B2MnW2 (Pbam, orthorhombic) was studied in DFT (PBE), where its largest spin moment on one atom equals 1.940 μB.
gallium (Ga) (Cmce, orthorhombic) (under biaxial strain of +3.6% in the (100) plane) was studied in DFT (PBEsol), where its lowest optical phonon at the zone centre (negative if imaginary) equals 71.95 cm⁻¹.
rock-salt indium antimonide (Fm-3m, cubic) (uniaxially strained by +1% along [111]) was studied in DFT (PBEsol), where its energy relative to the unstrained cell equals -0.097 meV/atom and its uniaxial stress, positive in tension equals 0.047 GPa.
Within r2SCAN+D3(BJ), GaAl3Sb2As2 (Amm2) is found to have a volume of 26 Å³ per atom.
Si2VZr (Pmn21, orthorhombic) was studied in PET-OMat-S (machine-learned potential), where its shear modulus (Hill average) equals 93.33 GPa and its Young's modulus (Hill average) equals 232.2 GPa.
Within rev-vdW-DF2, ferrous chloride (FeCl2) (R-3m, rhombohedral) is found to have a net magnetic moment of 1.3 μB per atom. Experiment gives it a saturation moment per atom of 1.467 μB (single crystal, in a saturating field, 4.2 K, saturation magnetisation above the metamagnetic transition).
Within DFT-LDA, AlNi2O4 (Fd-3m, cubic) is found to have a density of states within about 0.4 eV of the Fermi level of 0.530 states/eV per atom, a spin polarisation near the Fermi level of 66.36 % and a largest spin moment on one atom of 1.145 μB.
Ag2Al2Co (R-3m, rhombohedral) (nonmagnetic calculation) was studied in WC (remark: doubtful: it includes the strain energy of another functional's geometry), where its energy relative to the ferromagnetic start equals 16.09 meV per Co atom.